DFT results

MnCoPdNi in Pmm2, biaxial ε_∥ = -1%, (010) plane by WC => total magnetic moment per atom 1.52 μB per atom
PtPdSe₃S in P2₁ by rev-vdW-DF2 => formation energy from the elements -0.27 eV per atom
cubic HgTe in F4̄3m by DFT (PBEsol) => volume 34.5 Å^3/atom; vs experiment: volume = 33.50 Å³/atom (diffraction)
LuBa₂Cu₃O₆ in P4/mmm, +2% equibiaxial strain in (110), other strain components zero by r2SCAN meta-GGA => mean nearest-neighbour (NN) spacing 2.079 Å, shortest Cu–neighbor distance in the first coordination shell 1.802 Å, maximum first-shell bond length around copper 1.936 Å
h-BN in P6₃/mmc, +2% uniaxial deformation along [112̄0], cell otherwise fixed by GFN1-xTB (tight binding) (remark: doubtful) => reciprocal of the direction-averaged inverse hole effective mass 1.276 m_e
Pt₂Bi₃ in P6₃/mmc by PET-OMat-S (machine-learned potential) => elastic tensor component C44 23.37 GPa, Poisson's ratio ν_H in the Hill approximation 0.396, polycrystalline longitudinal sound velocity 2.958 km s⁻¹, aggregate shear-wave velocity V_S 1.227 km s⁻¹, Debye temperature (elastic) 140.3 K
KBiO₂ in R3̄m by BLYP => volume 18.7 Å^3/atom; vs experiment: KBiO2 (C2/c): volume = 18.92 Å³/atom (diffraction)
SrPbCl₄ in R3̄m, +1.5% axial strain in the [112̄0] direction by DFT (PBE) (remark: without LO-TO splitting) => top zone-centre optical mode 173 cm^-1
IrPt₃Si₄ in Pm by DFT (PBE) => ρ 12.20 g/cm3, mean nearest-neighbour (NN) spacing 2.428 Å, lattice parameter a 5.548 Å, length of lattice vector b 3.617 Å, unit-cell parameter c 6.035 Å, conventional unit cell angle β 90.36 °
luzonite-type Ga₀.₇₅In₀.₂₅N by HSE06@PBE => calculated smallest valence-to-conduction band gap at the same k-point 2.134 eV; vs experiment: Ga0.75In0.25N (alloy, wurtzite, P63mc): band gap = 2.71 eV (film, spectroscopic ellipsometry)
Mg₂ZnO₃ in P3̄m1, +1% equibiaxial strain in (112̄0), other strain components zero by DFT (PBEsol) => m_e* 0.30 m_e
Ti₃B₂Si in P6₃/mmc by DFT (PBE) => average DOS within approximately ±0.4 eV of the Fermi level 0.583 states/eV per atom
SiC in P3m1, biaxial ε_∥ = -3%, (101̄0) plane by DFT (PBE) => volume 10.0 Å^3/atom; vs experiment: unstrained SiC (R3m): volume = 10.35 Å³/atom (diffraction)
BaCaHf₂O₆ in Fm3̄m by LAK (remark: doubtful: it includes the strain energy of another functional's geometry) => formation energy from the elements -3.66 eV per atom
Na₃SbAs₂Cl₂ in Fmm2, under 3 GPa pressure by DFT (PBEsol) => maximum first-shell bond length around sodium 3.369 Å, volume strain ε_V -9.047 %
WCu in Pm3̄m by DFT (PBE) => formation energy from the elements 0.63 eV per atom